L12 NiFe<sub>3</sub> (space group Pm-3m, cubic), -0.5% uniaxial strain along [001]; PBEsol; density of states within about 0.2 eV of the Fermi level: 1.417 states/eV per atom; mean Fermi velocity: 2.589 10⁵ m/s; spin polarisation near the Fermi level: 16.48 %; largest spin moment on one atom: 1.812 μB; energy relative to the unstrained cell: 0.120 meV/atom; uniaxial stress, positive in tension: -0.662 GPa
monoclinic ordered Mg<sub>0.5</sub>Zn<sub>0.5</sub>SnO<sub>2</sub> (space group Pm, monoclinic); vdW-DF; hole mass (harmonic mean over directions): 0.716 m_e
rhombohedral ordered CdIn<sub>0.5</sub>Ga<sub>1.5</sub>O<sub>4</sub> (space group R-3m, rhombohedral); PBEsol; electron effective mass: 0.18 m_e
HfTa3Si2Ge2 (space group Pm), at 3 GPa; PBEsol; volume: 15.8 Å³/atom
Zn3SSe2 (space group I-4m2); MACE-MPA-0 (machine-learned potential) (remark: without LO-TO splitting); highest zone-center phonon: 276 cm-1
C, sheet, +1.2% biaxial strain in its plane; CHGNet 0.3.0 (machine-learned potential); energy relative to the unstrained cell: 7.424 meV/atom; mean in-plane stress, positive in tension: 4.264 N/m
Zr2SiGeO8 (space group Pmmm), -1.5% biaxial strain in the (010) plane, other dimensions held; HSE06@PBE; calculated band gap: 3.55 eV
rhombohedral Ga<sub>5</sub>In<sub>2</sub>As<sub>7</sub> (space group R3m, rhombohedral), -1% biaxial strain in the (0001) plane; LDA; energy relative to the unstrained cell: 2.229 meV/atom; mean in-plane stress, positive in tension: -1.523 GPa
monoclinic ordered Ta<sub>1.5</sub>Nb<sub>0.5</sub>O<sub>5</sub> (space group Pm, monoclinic); PBEsol; lattice constant a: 3.842 Å; lattice constant b: 3.861 Å; lattice constant c: 13.02 Å; density: 6.841 g/cm³; mean distance to the nearest neighbour: 1.930 Å; β of the conventional cell: 90.23 °
CaC2-type barium dicarbide; r2SCAN (remark: doubtful: the cell is unstable against strain in DFT); elastic constant C11: 73.05 GPa; elastic constant C12: 32.37 GPa; elastic constant C13: 13.93 GPa; elastic constant C33: 143.1 GPa; elastic constant C44: -0.97 GPa
tetragonal SnNiCoSi (space group P4mm, tetragonal); PET-OMat-S (machine-learned potential); lowest optical phonon at the zone centre (negative if imaginary): 113.0 cm⁻¹
monoclinic Ga<sub>6</sub>SbPTe<sub>4</sub> (space group C2/m, monoclinic); PBE+D3(BJ); density of states within about 0.4 eV of the Fermi level: 0.360 states/eV per atom
orthorhombic W<sub>3</sub>TaSi<sub>3</sub>Ge (space group Pmm2, orthorhombic), -2.4% biaxial strain in the (100) plane, other dimensions held; PBEsol; calculated band gap: 0.00 eV
tetragonal ordered Sc<sub>0.5</sub>In<sub>0.5</sub>N (space group P4/mmm, tetragonal); r2SCAN; calculated band gap: 1.09 eV
tetragonal Ga<sub>5</sub>CoHf (space group P4/mmm, tetragonal), +1% biaxial strain in the (001) plane; PBE; strain normal to the (001) plane: -0.709 %
monoclinic ordered Sc<sub>0.5</sub>Al<sub>0.5</sub>N (space group C2/m, monoclinic); MACE-MPA-0 (machine-learned potential); formation energy: -1.48 eV/atom
wurtzite InN (space group P63mc); LDA (remark: doubtful); elastic constant C44: 48.90 GPa; Poisson's ratio (Hill average): 0.332; Vickers hardness (empirical estimate): 8.335 GPa; longitudinal speed of sound in a polycrystal: 5.568 km/s; transverse speed of sound in a polycrystal: 2.792 km/s; elastic Debye temperature: 377.2 K [observed: nanoindentation hardness = 8.8 GPa (295 K, nanoindentation on the basal faces), Debye temperature = 660 K (298 K); InN (P63mc): C44 = 55 GPa (film, grazing-incidence inelastic x-ray scattering)]
orthorhombic ordered In<sub>0.5</sub>Al<sub>0.5</sub> (space group Cmmm, orthorhombic); PBEsol; formation energy: 0.20 eV/atom
rock salt germanium(II) selenide, at 0.5 GPa; r2SCAN; volume: 22.0 Å³/atom [observed: GeSe (Pnma) at ambient pressure: volume = 22.91 Å³/atom (diffraction)]
tetragonal ordered AgIn<sub>0.5</sub>Ga<sub>0.5</sub>Se<sub>2</sub> (space group I-4, tetragonal), -2.4% biaxial strain in the (110) plane; PBEsol; lattice constant c: 11.25 Å; density: 5.891 g/cm³; mean distance to the nearest neighbour: 2.481 Å; shortest distance from Ga to its first shell of neighbours: 2.416 Å; longest distance from Ga to its first shell of neighbours: 2.430 Å; strain normal to the (110) plane: 2.555 %
orthorhombic NbTa<sub>2</sub>N<sub>3</sub> (space group Imm2, orthorhombic), Imm2 order with 42% unlike pairs; r2SCAN; density of states within about 0.4 eV of the Fermi level: 0.058 states/eV per atom
Ba2ZrTiO6 (space group Fm-3m); PBEsol; electron effective mass: 0.59 m_e
orthorhombic Ni<sub>6</sub>CoMn (space group Pmm2, orthorhombic); MACE-MPA-0 (machine-learned potential); volume: 11.2 Å³/atom
trigonal FeCo (space group P-3m1, trigonal), -1.5% biaxial strain in the (10-10) plane; PBEsol (remark: doubtful); lattice constant c: 7.741 Å; density: 9.518 g/cm³; mean distance to the nearest neighbour: 2.374 Å; shortest distance from Co to its first shell of neighbours: 2.402 Å; longest distance from Co to its first shell of neighbours: 2.459 Å; strain normal to the (10-10) plane: 0.891 % [observed: unstrained FeCo (phase not stated): density = 8031 kg/m³]